Calculated properties

Compound	Symmetry	Case	Theory	Remark	Result	lab value
platinum(II) sulfide (PtS)	P4_2/m	under uniaxial strain of -4.5% in the [110] direction	GFN1-xTB (tight binding)	-	strain energy 6.100 meV atom⁻¹; σ (uniaxial, tension positive) -2.416 GPa	-
VGeBi	I4mm	-	r2SCAN meta-GGA	-	density 9.437 g/cc; average nearest-neighbour interatomic distance 2.656 Å; unit-cell parameter a 3.407 Å; lattice constant c 10.08 Å; Bi-site bond length averaged over the 10 nearest neighbours 3.139 Å	-
Zr6InGa2N3	C2/m	-	MACE-MPA-0 (machine-learned potential)	-	cell volume per atom 16.7 Å^3/atom	-
LaPd5P	P4/mmm	-	PET-OMat-S (machine-learned potential)	-	K0 120 GPa	-
Pt2CuAl6	P-3m1	-	TM	-	cell volume per atom 16.5 Å^3/atom	-
β-Ga2O3	C2/m	+1% uniaxial strain along [010]	GFN1-xTB (tight binding)	-	strain energy 0.499 meV atom⁻¹; σ (uniaxial, tension positive) 1.473 GPa	-
SrO	P63/mmc	started as wurtzite	r2SCAN+D3(BJ)	-	formation energy from the elements -2.95 eV per atom	SrO (Fm-3m): formation enthalpy = -3.068 eV/atom (298 K, Kubaschewski thermochemical tables)
CsRbLi2Se2	P4mm	-	DFT (PBEsol)	-	average electron effective mass 0.26 m0	-
RbK4CuSb2	R-3m	-	r2SCAN+D3(BJ)	doubtful: it includes the strain energy of another functional's geometry	formation energy from the elements -0.49 eV per atom	-
ordered Sn0.5Ge0.5	Imm2	-	DFT-LDA	-	cell volume per atom 27.2 Å^3/atom	-
GaAl3Sb3As	Pmm2	-0.75% equibiaxial strain in (100)	DFT (PBEsol)	-	strain energy 1.141 meV atom⁻¹; mean in-plane stress σ∥ (positive = tensile) -0.893 GPa	-
L12 PtNi3	-	-1% equibiaxial strain in (110)	r2SCAN meta-GGA	without LO-TO splitting	highest Γ-point phonon frequency 274 cm^-1	-
TaTiWMo	P4mm	-	DFT (PBEsol)	-	directionally averaged resistivity–mean free path product 5.008 10⁻¹⁶ Ω m²; ρ0λ within the basal plane 4.989 10⁻¹⁶ Ω m²; out-of-plane (c-axis) ρλ product 5.047 10⁻¹⁶ Ω m²; Poisson's ratio (Voigt–Reuss–Hill average) 0.400; longitudinal acoustic velocity (polycrystalline average) 4.625 km s⁻¹; transverse sound velocity vt of the polycrystalline aggregate 1.891 km s⁻¹	-
ZrAuIn	F-43m	-	PET-OMAD-S (machine-learned potential)	-	G_Hill 51.11 GPa; polycrystalline Young's modulus (Hill) 133.4 GPa; elastic stiffness c11 168.4 GPa; elastic stiffness c12 86.71 GPa; elastic stiffness c44 59.40 GPa; Poisson's ratio (Voigt–Reuss–Hill average) 0.305	-
ordered Fr2Se0.5S2.5	Cm	-	PET-MAD-S 1.6 (machine-learned potential)	-	formation energy from the elements -0.94 eV per atom	-
VPd2Zn	Cmmm	-	HSEsol	-	cell volume per atom 13.5 Å^3/atom	-
AgHg2BSe4	I-4	-	LC-ωPBE	-	calculated lowest direct band-gap energy E_dir 5.043 eV	-
ordered Ge0.25Si0.75	P2/m	-0.5% equibiaxial strain in (010)	HSE06 hybrid DFT	-	cell volume per atom 20.6 Å^3/atom	-
Al2SbAs	P-4m2	3 + 3 superlattice	PBEsol+D3(BJ)	-	calculated energy gap 0.82 eV	-
Ti3Ir2Ga3	P-62m	-	SevenNet-l3i5 (machine-learned potential)	-	cell volume per atom 15.9 Å^3/atom	-
BaMgAu2Al2	P-3m1	-	DFT (PBEsol)	-	formation energy from the elements -0.58 eV per atom	-
Li4TiS4	I-42m	-	HSE06 hybrid DFT	-	density 1.833 g/cc; average nearest-neighbour interatomic distance 2.348 Å; unit-cell parameter a 5.856 Å; lattice constant c 10.77 Å; Ti-site bond length averaged over the 4 nearest neighbours 2.239 Å	-
selenium (Se)	R-3	-	r2SCANh	-	calculated energy gap 2.02 eV	band gap = 1.9 eV (rhombohedral (Se6 rings))
ordered Mg0.5Zn0.5S	I-42d	under uniaxial strain of +1% in the [110] direction	DFT (PBEsol)	-	lowest q = 0 optical phonon frequency ν_opt (minus sign if imaginary) 97.83 cm^-1	-